Task: estimate the TM result for tetragonal PrAlGe in No. 109.
Answer: net moment 0.7 μB per atom
In experiments on it, the net moment is 0.767 μB/atom (along c, at a low temperature, from the magnetisation, on a single crystal).

Task: estimate the r2SCAN meta-GGA result for CuMoO₄-III (remark: not the ground state).
Answer: lattice constant a 4.746 Å, lattice constant b 4.858 Å and lattice constant c 5.874 Å
Experimentally, it has a = 4.737, b = 4.872, c = 5.864 Å (crystal structure determination, on the paper's own axes).